We ran DFT (PBE) on In3Ga2P3As2(010) surface in Cm, No. 8 (4.1 Å film) and found that its calculated smallest direct gap is 1.847 eV.
We ran HSE06 hybrid DFT on the (010) surface of Sb2SeTe2 in C2/m (8.4 Å film) and found that its calculated smallest direct gap is 0.937 eV. Experiment gives bulk Sb2SeTe2 (alloy, R-3m) a band gap of 0.38 eV (4.2 K, infrared transmission).
We ran HSE06@PBE on a sheet of 6R-PbI2 in R-3m (2 layers) and found that its calculated smallest direct gap is 3.127 eV. When PbI2 (P63mc) is measured, the optical gap is 2.58 eV (nanostructure, 3 layers, 3 nm, 4 K, exciton photoluminescence peak wavelength).
When CdZnSeTe in R3m, No. 160 is calculated with r2SCAN meta-GGA, the calculated smallest direct gap is 0.381 eV.
We ran HSE06@PBE on GaAlO3(11-20) surface in R3c, No. 161 (7.4 Å film) and found that its calculated smallest direct gap is 3.788 eV. When GaAlO3 (alloy, R-3c) is measured, the band gap is 6.45 eV (film, XPS energy-loss onset).
We ran DFT (PBE) on the (100) surface of KMgAs in P4/nmm (6.9 Å film) and found that its calculated smallest direct gap is 0.739 eV.
We ran HSE06@PBE on zinc-blende cadmium sulfide(110) surface (8.2 Å film) and found that its calculated smallest direct gap is 2.538 eV. Measurements on bulk CdS (sphalerite, F-43m) find a band gap of 2.42 eV (298 K).
We ran HSE03 on the (11-20) surface of TiSiC2 in R3m (8.0 Å film) and found that its calculated smallest direct gap is 1.361 eV.